PET-OMat-S (machine-learned potential) predicts that ordered Si0.5Ge0.5 (#194) (-1.2% [11-20] uniaxial strain) (remark: without LO-TO splitting) has a highest zone-center phonon frequency of 460 cm-1. Experiment gives Si0.5Ge0.5 (diamond-type random alloy, Fd-3m) a highest zone-centre phonon of 490 cm⁻¹ (film, 300 K, Raman scattering). PBE predicts that an atomically thin sheet of SnTaS4 has a formation energy of -0.68 eV/atom.